Simulation summary

| compound | space group | case | functional | atomic volume [Å³ per atom] | experiment |
|---|---|---|---|---|---|
| Co4HfZrSi4 | C2/m | +1.5% biaxial strain in the (100) plane | PET-OMAD-S (machine-learned potential) | 13.3 | - |
| litharge-type tin(II) oxide | - | - | rVV10 | 18.7 | volume 17.46 Å³/atom (diffraction) |
| indium lithium oxide (InLiO) | #93 | - | SevenNet-0 (machine-learned potential) | 17.1 | - |
| potassium hexafluoroplumbate(IV) (K2PbF6) | #225 | - | PET-OMat-S (machine-learned potential) | 19.0 | - |
| Ag2NiSn | P4/nmm | +1% biaxial strain in the (110) plane | PET-MAD-S 1.6 (machine-learned potential) | 16.7 | - |
| SbGa3AlP5 | R3m | - | PET-MAD-S 1.6 (machine-learned potential) | 22.1 | - |
| indium gallium arsenide (InGa6As7) | #160 | P = 6 GPa | PBEsol | 21.7 | - |
| ordered W0.5Mo0.5 | #65 | uniaxial strain ε = +1.5% along [001] | MACE-MPA-0 (machine-learned potential) | 15.9 | - |
| Cu3Al2 intermetallic | #12 | - | PBEsol | 12.7 | - |
| WC-type niobium(III) nitride | #187 | P = 8 GPa | PET-OMat-S (machine-learned potential) | 10.8 | NbN (P-6m2) at ambient pressure: volume 10.44 Å³/atom (diffraction) |
| GaBNP | #160 | - | r²SCAN+D3(BJ) | 11.7 | - |
| rhombohedral elemental antimony | #166 | uniaxial strain ε = -0.5% along [11-20] | PBE | 32.7 | unstrained Sb (R-3m): volume 30.14 Å³/atom (diffraction) |